Computed values

MnReS4 in P-1 | DFT-LDA | V/N: 16.3 Å³/atom
xenotime YPO4 in I41/amd | r2SCAN+rVV10 | V/N: 11.9 Å³/atom; vs experiment: volume 11.87 Å³/atom (diffraction)
Li2SeS in P63mc | r2SCAN meta-GGA | V/N: 17.8 Å³/atom
MoSeTe in P21/m | PBE+D3(BJ) | V/N: 22.6 Å³/atom
RuZr2Sr3O9 in P-3m1, #164 | MACE-MPA-0 (machine-learned potential) | V/N: 14.0 Å³/atom
MoFe in Cmme | PET-OMat-S (machine-learned potential) | V/N: 13.8 Å³/atom
PdLi in P-6m2, #187 | DFT (PBEsol) | V/N: 13.5 Å³/atom; vs experiment: volume 13.85 Å³/atom (diffraction)
ordered Sn0.5Ge0.25Si0.25O2 in P-1, #2 | SevenNet-l3i5+D3(BJ) (machine-learned potential) | V/N: 10.4 Å³/atom